Calculated properties

ordered In0.8Al0.2N (R-3m, #166) | DFT-PBE | computed lowest direct band-gap energy E_dir: 0.392 eV
PbSnAs2, sheet | DFT-PBE | computed lowest direct band-gap energy E_dir: 0.598 eV
ordered Mg0.75Zn0.25O (C2/m, #12), sheared by +4.5% between the [100] and [010] axes | DFT-PBEsol | computed lowest direct band-gap energy E_dir: 3.581 eV
BaSrTi2O6 (P4/mmm, #123) | r2SCAN+D3(BJ) | computed lowest direct band-gap energy E_dir: 2.442 eV [measured: BaSrTi2O6 (alloy, Pm-3m): smallest direct gap = 3.96 eV (film, optical transmittance)]